Simulation summary

A neutral tellurium-on-antimony antisite defect in OsSbTe (space group P2_1/c) (simulation box of 36 atoms) was studied in DFT-r2SCAN, where its mean outward shift of the defect site's first shell of neighbours equals -0.006 Å and its largest shift of a host atom equals 0.083 Å.
Within DFT-PBEsol, a ScZr8(10-10) slab (space group P6/mmm) (film thickness 7.4 Å) is found to have a density of states within about 0.2 eV of the Fermi level of 1.678 states/eV per atom.
a K4MgCdSn2(11-20) slab (space group P-6m2) (film thickness 7.8 Å) was studied in HSE12s (remark: doubtful: the gap is so narrow that the bands may be crossed or inverted), where its calculated smallest direct gap equals 0.069 eV.
CuAgSi4P6 (space group Cm) was studied in r²SCANh, where its volume equals 18.6 Å³ per atom.
Antimony on the tellurium site in K2PtTe2 (space group C2/m) (substituted fraction x = 1/14) was studied in DFT-PBEsol, where its net spin moment of the cell equals 1 μB and its largest spin moment on one atom equals 0.202 μB.
The (100) surface of NbW3Mo6 (space group P21/m) (14.9 Å film) was studied in r²SCAN+SOC (remark: doubtful: it includes the strain energy of another functional's geometry), where its surface energy equals 3.36 J/m².
The (110) surface of CuInS2 (space group Pnma) (9.2 Å film) was studied in r²SCAN+D3(BJ), where its electron affinity equals 4.67 eV. Experimentally, CuInS2 (chalcopyrite, I-42d) has an electron affinity of 4.04 eV.
Within r²SCAN+D3(BJ)-ATM, SrAuBi (space group P-6m2) is found to have a volume of 30.1 Å³ per atom. As measured, SrAuBi (P63/mmc) has a volume of 28.80 Å³/atom (diffraction).
A neutral selenium self-interstitial in MnZnSnSe4 (space group Imma) (simulation box of 28 atoms) was studied in DFT (LDA), where its density of states within about 0.4 eV of the Fermi level equals 0.336 states/eV per atom, its spin polarisation near the Fermi level equals 30.59 %, its net spin moment of the cell equals 17.64 μB and its largest spin moment on one atom equals 4.418 μB.
an orthorhombic copper cadmium germanium selenide(110) slab (film thickness 10.4 Å) was studied in PBEsol+D3(BJ), where its electron affinity equals 4.16 eV.
a RbMgCrF6(11-20) slab (space group P312) (film thickness 5.2 Å) was studied in PBEsol+U, where its electron affinity equals 4.45 eV.
a BaPt2InSn(010) slab (space group P2_1/m) (film thickness 9.3 Å) was studied in r²SCAN+SOC (remark: doubtful: it includes the strain energy of another functional's geometry), where its surface energy equals 0.81 J/m².
Within DFT (LDA), the (110) surface of Ag2SnTe3 (space group Cmc21) (13.5 Å film) is found to have an electron affinity of 4.61 eV.
Within DFT-r2SCAN, CoBiAsO5 (space group P-1) is found to have a largest spin moment on one atom of 2.631 μB.
Within rigid-ion Morse (force field), a MgZn2O3(11-20) slab (space group P-3m1) (film thickness 4.5 Å) is found to have a surface energy of 2.00 J/m².
an ordered PbSe0.4Te0.6(100) slab (space group I4/mmm) (film thickness 4.5 Å) was studied in DFT (LDA), where its electron affinity equals 3.86 eV.